Longitudinal speed of sound: calculated and measured

kaolinite Al2Si2O5(OH)4: calculated: r2SCAN+rVV10 6.37 km/s | experiment: 5.51 km/s (kaolinite)
W (Im-3m): calculated: DFT (PBEsol) 5.249 km/s; PBE+D3 5.26 km/s; DFT-LDA 5.283 km/s; HSE06 hybrid DFT 5.389 km/s; DFT (PBE) 5.161 km/s | experiment: 5.41 km/s (bulk (plate) velocity, drawn); 5.18 km/s (ultrasonic); 5.22 km/s (polycrystal, 295 K)
pyrite FeS2: calculated: DFT (PBEsol) 8.551 km/s; optB88-vdW 8.14 km/s; DFT-LDA 8.74 km/s; DFT (PBE) 8.19 km/s; vdW-DF 7.869 km/s | experiment: 8.1 km/s (pyrite); 8.4 km/s (pyrite); 7.87 km/s (from the elastic moduli and density); 8000 m/s, or 8 km/s (pyrite, average for the mineral)
cubic Y2O3 (Ia-3): calculated: optB86b-vdW 6.79 km/s; DFT (PBE) 6.686 km/s; r2SCAN meta-GGA 6.87 km/s; DFT-LDA 6.89 km/s; DFT (PBEsol) 6.77 km/s | experiment: 6.88 km/s (at room temperature, by a pulse-echo method, on a polycrystal)